First-principles data

[the study of doping limits (r2SCAN, against HSE06's band edges)] Al4Lu2Ba6O15 (P2/c): E_CBM − E_pin for n-type doping = 0.32 eV, p-type pinning energy relative to the VBM = 1.08 eV
[r2SCAN+U] Mn3As2O8 (P21/c): mean atomic volume = 13.2 A^3/atom; vs measured: volume = 13.09 Å³/atom (296 K, diffraction)
[r2SCAN+rVV10] GdPb11SbTe17 (P1), (210) surface plane: specific surface energy = 0.40 J/m^2
[r²SCAN] ZnAs2O4 (P21/c): B0 = 28 GPa
[r2SCAN+rVV10] Rh4Pt3Se11S2 (P3): heat of formation = -0.44 eV per atom
[HSE] orthorhombic VCaO3: calculated smallest direct gap = 2.16 eV, volumetric mass density = 4.31 g/cm3, decomposition energy ΔEd (compound minus competing phases) = 24 meV atom⁻¹; vs measured: density = 4.291 g/cm³ (perovskite type, X-ray cell volume)
[r2SCAN+rVV10] Mg2In12Sn10PTe23 (Imm2), (011) surface: specific surface energy = 0.42 J/m^2
[r2SCAN+rVV10] K2S2 (Cmce): heat of formation = -1.10 eV per atom; vs measured: K2S2 (P-62m): formation enthalpy = -432 kJ/mol, or -1.12 eV/atom (powder, 298.15 K, National Bureau of Standards selected value from evaluated thermochemical measurements)
[r2SCAN+rVV10] BiCaO2Cl (P21/m), (100) surface plane: specific surface energy = 0.45 J/m^2
[GGA-PBEsol] Bi2NiY5 (Pnma): shear modulus = 32 GPa, modulus of elasticity = 81 GPa
[DD-r2SCANH with spin-orbit coupling] norsethite BaMgC2O6 (R-3c): energy by which the lowest direct gap exceeds the band gap with the DD-r2SCANH functional = 0.00 eV
[learned potential, on a structure that it relaxed and DFT didn't] C49-TiSi2, (010) surface plane, slab: large: machine-learning force field (MLFF) adsorption energy ΔE_ads of H at a geometry relaxed only with the MLFF = -0.02 eV, machine-learning force field (MLFF) adsorption energy ΔE_ads of N at a geometry relaxed only with the MLFF = -1.07 eV, E_ads(H) − E_ads(N) from an MLIP (MLIP-relaxed structure, no DFT relaxation) = 1.06 eV
[GGA-PBEsol] InTlPtPd (Cmcm): heat of formation = -0.30 eV per atom
[r²SCAN] Al4Pd2Ni13Ta (P4/mmm): B0 = 206 GPa
[r²SCAN] TlLiSe2 (I-42d), (110) surface plane: VBM depth below vacuum = 6.15 eV
[r²SCAN] BeIr2Fe (Fm-3m), (211) surface plane: specific surface energy = 2.96 J/m^2
[r²SCAN] Cu11Bi10Sb2S23 (Pm): mean atomic volume = 22.6 A^3/atom
[r²SCAN] Zr3SiS4 (R-3m): B0 = 30 GPa
[r2SCAN+rVV10] Al2ScTe4 (R-3m), (0001) surface plane: work function Φ = 3.30 eV
[HSE06+D3] Cd5ZnS6HCl (Cmc21): calculated band gap = 2.41 eV
[r²SCAN] Al4CoSr (Pmma): B0 = 63 GPa
[r²SCAN] AlAu6S2 (P21/m): heat of formation = -0.20 eV per atom
[r²SCAN] BiZr8Te15 (C2/m): shear modulus = 15 GPa, modulus of elasticity = 36 GPa
[LDA] Zr26N27 (Fm-3m), O in dilute solid solution: solution energy of O on the N site = -2.71 eV, enthalpy of solution of O substituting for N at the solubility limit = 1.16 eV, volume change per O atom substituting for N = -0.4 Å³
[r²SCAN] VTa3C4 (R-3m), Cu in dilute solid solution: E_sol(Cu) = 1.99 eV, Cu solution enthalpy at saturation = 1.99 eV, lattice volume change per dissolved copper atom = 6.4 Å³, heat of solution at saturation minus that from the element = 0.00 eV
[HSE06, as a correction to r2SCAN+rVV10] V2O5·3H2O (P1), (001) surface plane: ionization energy (HSE06) = 10.36 eV
[r²SCAN] AuPt3Si (P4/nmm), (001) surface plane: specific surface energy = 1.35 J/m^2
[LDA] Os3Ca2Li (P63/mmc): volumetric mass density = 10.64 g/cm3, decomposition energy ΔEd (compound minus competing phases) = 39 meV atom⁻¹, total DOS at the Fermi energy = 0.36 per eV per atom
[r²SCAN] Ru2MnSb (Fm-3m): calculated band gap = 0.00 eV
[r2SCAN+D4] MoS8 (P-1): heat of formation = -0.29 eV per atom
[RPBE] Pt7Co5 (Cm), (311) surface plane: hydrogen adsorption energy calculated with the RPBE functional = -0.38 eV, ΔE_CO* (RPBE) = -1.38 eV, RPBE ΔΔE_ads (H − CO) = 1.00 eV
[HSE] ZnBiO2F (P4mm): calculated smallest direct gap = 3.85 eV